Calculated properties

Q: What does DFT (PBEsol) give for NiAs-type NiTe (space group P63/mmc)?
A: The θ$_D$ from elastic constants is 270.5 K.

Task: estimate the DFT (PBEsol) result for BAlP2 (space group P3m1).
Answer: θ$_D$ from elastic constants 685.8 K

Q: What does DFT (PBEsol) give for GaAlAs$_2$ (space group R$\bar{3}$m, #166)?
A: The θ$_D$ from elastic constants is 255.2 K.

Task: estimate the DFT (PBEsol) result for aluminum hydride (AlH$_3$) (space group R$\bar{3}$c, #167) (-0.75% biaxial strain in the (0001) plane).
Answer: θ$_D$ from elastic constants 906.2 K

Task: estimate the DFT (PBEsol) result for PdTe2 (space group P-3m1) (at 1 GPa).
Answer: θ$_D$ from elastic constants 229.8 K
Experimentally, PdTe2 (CdI2-type 1T, P-3m1) at ambient pressure has a Debye temperature of 207 K (single crystal, calorimetric, specific heat).

Task: estimate the DFT (PBEsol) result for Ba$_4$SeO$_3$ (space group Pm$\bar{3}$m, #221).
Answer: θ$_D$ from elastic constants 272.6 K

Task: estimate the r2SCAN meta-GGA result for HfTaC2 (space group P4/mmm) (1 + 1 superlattice).
Answer: θ$_D$ from elastic constants 586.3 K

Q: What does DFT (PBEsol) give for NbMoN (space group P3m1, #156)?
A: The θ$_D$ from elastic constants is 475.1 K.

Q: What does DFT (PBEsol) give for PtAl (space group Pnma)?
A: The θ$_D$ from elastic constants is 301.7 K.

Q: What does DFT (PBEsol) give for ZrWSi (space group P3m1, #156)?
A: The θ$_D$ from elastic constants is 252.5 K.

Task: estimate the r2SCAN meta-GGA result for face-centered cubic platinum.
Answer: θ$_D$ from elastic constants 212.5 K
Measurements on Pt (Fm-3m) find a Debye temperature of 230 K (fcc).

Task: estimate the DFT (PBEsol) result for scandium diboride (ScB$_2$) (space group P6/mmm, #191) (on the lattice of YB2).
Answer: θ$_D$ from elastic constants 904.4 K
Experimentally, unstrained ScB2 (AlB2 type, P6/mmm) has a Debye temperature of 790 K (calorimetric, corrected value from low-temperature heat capacity).

Q: What does DFT (PBEsol) give for BaCa$_2$Sb$_2$ (space group P$\bar{3}$m1, #164)?
A: The θ$_D$ from elastic constants is 204.6 K.

Task: estimate the DFT (PBEsol) result for AgCuTi (space group P3m1, #156).
Answer: θ$_D$ from elastic constants 261.6 K

Task: estimate the DFT (PBEsol) result for In (space group I4/mmm).
Answer: θ$_D$ from elastic constants 87.65 K
As measured, In (I4/mmm) has a Debye temperature of 109 K (0 K, calorimetric).

Q: What does DFT (PBEsol) give for GaInN2 (space group P-4m2)?
A: The θ$_D$ from elastic constants is 466.0 K.